First-principles data

DFT (PBEsol) predicts that W₃MoO₁₂ (space group I4mm, #107) ((001)-plane biaxial strain: +2.4%) has a mean in-plane stress σ_∥ (positive = tensile) of 10.79 GPa. DFT (PBEsol) gives Hf₃Zr₂C₅ (space group R3̄m, #166) (under +1.8% shear between [0001] and [11̄00]) a calculated bandgap of 0.0 eV. DFT (PBEsol) gives Zr₄CP₄ (space group I4/mmm, #139) ((001)-plane biaxial strain: +1.5%) a unit cell dimension a of 4.654 Å, a c-axis lattice parameter of 19.80 Å, a ρ of 3.877 g/cm³, a mean nearest-neighbour (NN) spacing of 2.452 Å, a shortest bond length from Zr to its first coordination sphere of 2.327 Å and a longest Zr–neighbour distance in the first coordination sphere of 2.525 Å. DFT-LDA gives RuVO₄ (space group Cmmm, #65) a density of states within about 0.2 eV of the Fermi energy of 0.564 states/eV per atom. DFT (PBEsol) predicts that In₂Al₅AsSb₄P₂ (space group Cm, #8) (uniaxial strain ε = -1% along [100]) has a hole effective mass (harmonic mean over directions) of 0.276 m₀, a strain energy per atom of 0.474 meV per atom and an axial stress under uniaxial loading (tensile positive) of -0.563 GPa. GFN1-xTB (tight binding) predicts that wurtzite AlAs (space group P6₃mc, #186) has an elastic stiffness c44 of 22.07 GPa. DFT-LDA gives SnGeTe₂ (space group Cm, #8) ((100)-plane biaxial strain: -0.5%) a calculated minimum vertical band gap of 0.298 eV. DFT (PBEsol) gives R8 Sn an average volume per atom of 30 A^3/atom. Measurements on Sn (I41/amd) find a volume of 27.06 Å³/atom (298 K, diffraction). DFT (PBEsol) gives TaP (space group P6̄2m, #189) an average volume per atom of 18 A^3/atom. r2SCAN+SOC predicts that Sr₂NbTiO₆ (space group P4/mmm, #123) (uniaxial strain ε = +1% along [001]) has a calculated bandgap of 0.0 eV. GFN1-xTB (tight binding) predicts that SnC₇ (space group P6̄m2, #187) (remark: doubtful: it relaxed to a cell whose proportions differ from the given one's by over 8%) has an average volume per atom of 11 A^3/atom. DFT (PBEsol) gives Al₃As₂Sb (space group Imm2, #44) a formation energy from the elements of -0.3 eV/atom.